CaMgRh3Si (space group R-3m) by r²SCAN => total magnetic moment per atom 0.00 μB per atom
LuHBr (space group R-3m) by PBE => total magnetic moment per atom 0.00 μB per atom
K3BiF6 (space group P21/c) by r²SCAN+rVV10 => total magnetic moment per atom 0.00 μB per atom
Rb2AuGaCl6 (space group Fm-3m) by r²SCAN+rVV10 => total magnetic moment per atom 0.00 μB per atom
Zr3Ni4Sb4 (space group P-43m) by r²SCAN => total magnetic moment per atom 0.00 μB per atom
YRu2PtSi2 (space group Imma) by r²SCAN => total magnetic moment per atom 0.00 μB per atom
Cs3CuO3 (space group P6_3/m) by r²SCAN => total magnetic moment per atom 0.00 μB per atom
kalsilite-type KFeSiO4 by PBE => total magnetic moment per atom 0.00 μB per atom
TiVMo2O6 (space group R3) by r²SCAN+U+rVV10 => total magnetic moment per atom 0.30 μB per atom
monoclinic FeGe by PBE => total magnetic moment per atom 0.46 μB per atom; vs experiment: FeGe (cubic B20, P213): saturation moment per atom 0.5 μB
TlGa4AsP4 (space group P1) by r²SCAN+rVV10 => total magnetic moment per atom 0.00 μB per atom
(AsCl3)(AsOCl3) (space group P-1) by PBE+D3 => total magnetic moment per atom 0.00 μB per atom